Au2Ir15Gd2 [R-3m] by PBE+U -> largest atomic spin magnetic moment 6.880 μB
Rb2MnTe2 [Ibam], at 4 GPa by DFT (PBE) -> largest atomic spin magnetic moment 4.758 μB
Mn2CaSb2 [P-3m1] by r2SCAN meta-GGA -> largest atomic spin magnetic moment 4.242 μB; vs experiment: ordered moment = 3.4 μB (for Mn, neutron diffraction)
TiFe2PbO6 [R3], biaxial ε∥ = +1%, (0001) plane by DFT (PBEsol) -> largest atomic spin magnetic moment 3.647 μB, energy difference ΔE with respect to the unstrained lattice 1.750 meV/atom, mean in-plane stress (negative in compression) 2.856 GPa
PbNi4O8 [R-3m] by PBE+U -> largest atomic spin magnetic moment 1.590 μB
SbFeO3 [R3m] by HSE06 hybrid DFT -> largest atomic spin magnetic moment 4.132 μB
Ti4Co2Ge5 [Ibam] by DFT (PBE) -> largest atomic spin magnetic moment 0.000 μB
cobalt rhodite [Fd-3m], biaxial ε∥ = +2%, (001) plane by PBEsol+U -> largest atomic spin magnetic moment 2.650 μB; vs experiment: unstrained CoRh2O4 (cubic spinel, Fd-3m): ordered moment = 3.11 μB (for Co, 4 K, neutron powder diffraction)
TiHfMn2O6 [R3] by DFT (PBE) -> largest atomic spin magnetic moment 4.293 μB
CrTiO3 [R32], biaxial ε∥ = +3%, (0001) plane by DFT (PBE) -> largest atomic spin magnetic moment 2.198 μB, energy difference ΔE with respect to the unstrained lattice 15.52 meV/atom, mean in-plane stress (negative in compression) 8.165 GPa
CsGe3VO9 [P-6c2] by PBE+U -> largest atomic spin magnetic moment 0.000 μB
Ba2La2Mn4O11 [Cmmm] by r2SCAN meta-GGA -> largest atomic spin magnetic moment 3.740 μB